Simulation summary

compound & space group & case & method & theoretical widest DOS gap near the Fermi level EF [eV] & theoretical energy separation between the highest filled and lowest empty states [eV] & experiment \\
\hline
rubidium hexafluorobismuthate & R-3, rhombohedral & neutral oxygen interstitial, 24 atoms/cell & r2SCAN0 & 4.985 & 4.985 & - \\
HgZn3S4 & P-43m, cubic & chlorine substituting for sulfur, 12.5% Cl-doped & HSE06 hybrid DFT & 2.004 & 0.000 & - \\
La4Ti3O12 & R-3, rhombohedral & yttrium substituting for lanthanum (6-fold site), substituted fraction x = 1/12 & HSE06 hybrid DFT & 4.643 & 4.643 & La4Ti3O12 (R-3): optical gap 3.9 eV (at an unstated temperature, from a diffuse-reflectance Tauc plot, on a powder) \\
cubic potassium tantalum oxide & - & calcium substituting for potassium, substituted fraction x = 1/8 & HSE06 hybrid DFT & 3.597 & 0.000 & KTaO3 (Pm-3m): band gap 3.5 eV (n-type) \\